Compound	Space group	Case	Method	Remark	Result	observed
cristobalite-like boron phosphate	-	neutral B vacancy defect (v(B)), 30-atom cell, from the pure elements	PW91	doubtful: it includes the strain energy of another functional's geometry	formation energy 11.21 eV	-
alpha-MgH2	P42/mnm	-	r2SCAN	-	atomic volume 10.0 A^3/atom	volume = 10.27 Å³/atom (diffraction)
Sn2PtS3Se3	Cm	neutral Se vacancy (site 1 of 3), 36-atom cell, from the pure elements	rVV10	doubtful: it relaxed to a cell whose proportions differ from the given one's by over 8%	formation energy 1.47 eV	-
ordered Sc0.5Al0.5N	#12	(010)-oriented surface, 7.6 Å film	PBE	-	valence band maximum below the vacuum level 3.80 eV	-
HfY2O5	#63	(001)-oriented surface, 5.4 Å film	HSE06@PBE	-	conduction band minimum below the vacuum level 1.27 eV	-
TiHfGeSi3	#5	(100)-oriented surface, 6.5 Å film	r2SCAN	-	density of electronic states g(E) within roughly 0.2 eV on either side of the Fermi level 0.501 states/eV per atom	-
GeSb2Se4	-	neutral Se vacancy defect (v(Se)) (site 3 of 4) in a sheet, 28-atom cell	rev-vdW-DF2	doubtful	net μ_spin per cell 0.162 μB; largest single-site spin moment (m_max) 0.034 μB	-
Au2LiKS2	#38	(010)-oriented surface, 8.8 Å film	HSE06@PBE	doubtful: the cells may differ in a second way, such as a distortion that only some of them made, so their differences needn't come from the stated change	conduction band minimum below the vacuum level 2.41 eV	-
VGe3	#223	neutral vanadium vacancy defect (Va(V)), 32-atom cell	PBE	-	mean outward NN displacement Δr around the defect 0.011 Å; max. displacement of host atoms 0.013 Å	-
Al2InN3	-	(11-20) surface slab, about 10 Å thick (on the ordered crystal's own axes)	r2SCAN	-	conduction band minimum below the vacuum level 3.81 eV	-
ordered Ta0.25Nb0.75	-	(110) surface slab, about 12 Å thick, with Au for the outermost Nb	PBE	-	work function 4.61 eV	-
ScSbSeTe2	R3m	sheet, 2 layers	PBE+D3(BJ)	doubtful	density of electronic states g(E) within roughly 0.2 eV on either side of the Fermi level 0.212 states/eV per atom	-
ZrOSe	P213	(001) surface, 5.8 Å film	HSE03	-	calculated direct gap Eg,dir 2.548 eV	-
NbTaN	#157	neutral N self-interstitial (N(i)), 27-atom cell, from the pure elements	r2SCAN	-	formation energy -1.41 eV	-
MoAlSi	P3212	-	r2SCAN	-	density of electronic states g(E) within roughly 0.2 eV on either side of the Fermi level 0.485 states/eV per atom	-
ZrHf2S2Se4	#8	-	PBE+D3(BJ)	-	heat of formation -1.45 eV/atom	-